Calculated properties

compound & symmetry & system & lab value & method & remark & result \\
\hline
Zr$_3$SnO$_8$ & P-43m & - & - & PBE0 & - & computed minimum direct band gap 6.592 eV \\
H (hydrogen) & P6$_3$/mmc & - & H2 (solid, P63/mmc): band gap = 15.0 eV (solid molecular hydrogen) & sX-LDA & - & computed VBM–CBM gap 8.52 eV \\
ordered W$_{0.8}$Mo$_{0.2}$ & Fmmm & - & - & DFT-r2SCAN & - & lattice constant a 3.163 Å; b 4.480 Å; unit-cell edge length c 22.38 Å; ρ 17.41 g/cm^3; ⟨d$_{NN}$⟩ 2.739 Å; min. Mo–1NN distance 2.737 Å \\
CsZnBiF$_6$ & P312 & -1.5% isotropic strain within the (10-10) plane & - & DFT-PBEsol & - & atomic volume 20.5 Å3/atom \\
WZn7 & Fm-3m & - & - & DFT-r2SCAN & - & electrical resistivity at 300 K 13.4 μΩ-cm \\
ordered ZnS$_{0.25}$Se$_{0.75}$ & P3m1 & -0.5% isotropic strain within the (0001) plane & - & DFT-HSE06 & - & atomic volume 22.2 Å3/atom \\
CaY$_2$O$_4$ & Fd-3m & - & - & MACE-MPA-0 (machine-learned potential) & - & atomic volume 16.2 Å3/atom \\
PoGa$_2$S$_4$ & I4/m & +2.4% isotropic strain within the (001) plane & - & DFT-PBEsol & - & static k value 13.1 \\
B$_7$NP$_6$ & I-4m2 & - & - & DFT-PBEsol & - & E$_f$ -0.37 eV/atom \\
Cu2ZnI4 & I-42m & +2% uniaxial strain along [100] & Cu2ZnI4 (I-42m): band gap = 3.1 eV (film, optical absorption) & DD-RSH-CAM & - & computed VBM–CBM gap 4.17 eV \\
PbZrP2O8 & P-3m1 & on the lattice of BaZrP2O8 & - & SevenNet-0 (machine-learned potential) & without LO-TO splitting & maximum zone-center phonon frequency (no LO-TO splitting) 1097 1/cm \\
PtPdTe$_3$Se & Cm & - & - & r²SCAN+D3(BJ) & - & lattice constant a 6.902 Å; b 3.980 Å; unit-cell edge length c 10.19 Å; ρ 9.055 g/cm^3; ⟨d$_{NN}$⟩ 2.657 Å; mean bond length at the Se site for 3-fold coordination 2.607 Å \\
SrMgLaIn & P4mm & - & - & DFT-HSE06 & - & lowest ω$_{opt}$(Γ) (< 0 if imaginary) 76.79 1/cm \\
GaSb (gallium antimonide) & R-3m & ε_[0001] = -1%, uniaxial & - & PET-MAD-S 1.6 (machine-learned potential) & - & atomic volume 28.9 Å3/atom \\
weberite-type La$_3$TaO$_7$ & Cmcm & ε_[010] = -1%, uniaxial & - & DFT-PBEsol & - & lowest ω$_{opt}$(Γ) (< 0 if imaginary) 22.41 1/cm; average high-frequency dielectric constant 4.932; zero-frequency electronic refractive index (directional average) 2.221 \\
AgH4MoNSe4 & I-4 & - & - & r²SCAN+D3(BJ) & - & atomic volume 17.9 Å3/atom \\